With LAK, we obtain for the (1 0 0) face of Ru2Sb2TeS (space group P21) (d_slab = 11.9 Å) (remark: doubtful: the gap is so narrow that the bands may be crossed or inverted) a computed direct gap Eg,dir of 0.336 eV.
With PBE+D3(BJ), we obtain for an ultrathin sheet of InTe (space group P63/mmc) (1L) a computed direct gap Eg,dir of 1.645 eV. Experiment gives InTe (P63/mmc) a band gap of 2.1 eV (film, 1 layer, scanning tunnelling spectroscopy).
With HSE06, we obtain for the (11-20) face of ordered AlP0.5As0.5 (space group R3m) (d_slab = 3.9 Å) a computed direct gap Eg,dir of 2.953 eV.
Calculations on Sn2GeSi (space group R3m) with r²SCAN+D3(BJ) yield a computed direct gap Eg,dir of 0.249 eV.
With HSE06@PBE, we obtain for the (100) surface of TlSe-type TlInS2 (space group I4/mcm) (11.6 Å film) a computed direct gap Eg,dir of 1.670 eV. Experiment gives bulk TlInS2 (layered, C2/c) a smallest direct gap of 2.58 eV (10 K, absorption and reflection spectroscopy).
Calculations on the (11-20) face of ordered HgS0.5Se0.5 (space group P3m1) (d_slab = 6.4 Å) with r2SCAN yield a computed direct gap Eg,dir of 1.323 eV.
Calculations on the (110) surface of InBi (space group F-43m) (9.7 Å film) with PBEsol yield a computed direct gap Eg,dir of 0.164 eV.
Calculations on ZnBeO2 (space group I-42d) with PBE yield a computed direct gap Eg,dir of 2.741 eV.
Calculations on the (1 1 0) face of ordered SrSe0.5S0.5 (space group P4/mmm) (d_slab = 6.2 Å) with PBE+D3(BJ) yield a computed direct gap Eg,dir of 2.642 eV.
With HSE06@PBE, we obtain for the (1 1 0) face of LiNaSe (space group F-43m) (d_slab = 4.6 Å) (remark: doubtful: the cells may differ in a second way, such as a distortion that only some of them made, so their differences needn't come from the stated change) a computed direct gap Eg,dir of 3.239 eV.
With PW91, we obtain for the (1 1 0) face of OsCaSrH6 (space group F-43m) (d_slab = 10.4 Å) a computed direct gap Eg,dir of 1.839 eV.
Calculations on the (1 1 1) face of antifluorite Rb2S (d_slab = 18.1 Å) with HSE06@PBE yield a computed direct gap Eg,dir of 2.863 eV.
Calculations on the (0 1 0) face of SnGe2Te3 (space group Cm) (d_slab = 6.4 Å) with PBEsol yield a computed direct gap Eg,dir of 0.528 eV.
With PBEsol, we obtain for the (001) surface of LiAlO2 (space group P41212) (14.1 Å film) a computed direct gap Eg,dir of 3.901 eV.
Calculations on Si3GeSn2 (space group Imm2) with HSE06 yield a computed direct gap Eg,dir of 0.749 eV.
Calculations on an ultrathin sheet of tungstenite (WS2) (space group P63/mmc) (2-layer) with HSE06@PBE yield a computed direct gap Eg,dir of 2.313 eV. Experiment gives bulk WS2 (P63/mmc) a smallest direct gap of 1.97 eV (spectroscopic ellipsometry).